Simulation summary

wurtzite MgO (space group P63mc) (-2.4% uniaxial strain along [1-100]) was studied in rigid-ion Morse (force field), where its mean atomic volume equals 12 Å³/atom. In experiments on unstrained MgO (Fm-3m), the volume is 9.34 Å³/atom (diffraction).